Compound, Symmetry, Case, expt., Functional, Remark, Result
Ni8AuCuSn2, P3m1, -, -, DFT-HSE06, -, electronic DOS in a window of about ±0.4 eV centered on the Fermi energy 0.493 states/eV per atom
NiCu15, P-6m2, -, -, DFT-PBEsol, -, mean atomic volume 11.3 Å^3/atom
TaCoNi2, Amm2, -, -, RPA@r2SCAN, -, formation energy from the elements -0.25 eV per atom
Ca2Nb2O7, C2/m, +2% biaxial strain in the (001) plane, -, DFT-r2SCAN, -, first-shell O bond distance (max.) 1.925 Å; lattice strain Δd/d0 of the (001) planes -2.443 %
C7H13Cl2N, P2_12_12_1, -, -, r2SCAN+D3(BJ), -, theoretical minimum vertical band gap 5.444 eV
Sc2GaF9, P-3m1, -, -, DFT-HSE06, "doubtful: differences from other cells or methods may come from unequal k-meshes, smearings or other settings", me* 3.52 m_e
calcite-type AlBO3, R-3c, -, -, MGGAC, -, theoretical minimum vertical band gap 7.408 eV
ZrVS3Se, Pm, -1.5% uniaxial strain parallel to [010], -, MS-B86bl, -, magnetic moment per atom 0.18 μB/atom
Sc6AlGaO, P42/mmc, -, -, DFT-PBEsol, -, aggregate compressional wave velocity VP 6.325 km s⁻¹; transverse sound velocity vt of the polycrystalline aggregate 3.655 km s⁻¹; elastic-constant Debye temperature TD 458.3 K
C4H5NO3, P2_12_12_1, -, -, HSE06+D3, -, theoretical minimum vertical band gap 5.862 eV
MgZnS2, R3m, -, -, DFT-r2SCAN, -, static dielectric constant κ 7.5
Ba2Nb5O9, P4/mmm, "biaxial ε∥ = +1%, (001) plane", unstrained Ba2Nb5O9 (P4/mmm): volume 13.29 Å³/atom (diffraction), PET-OMat-S (machine-learned potential), -, mean atomic volume 14.0 Å^3/atom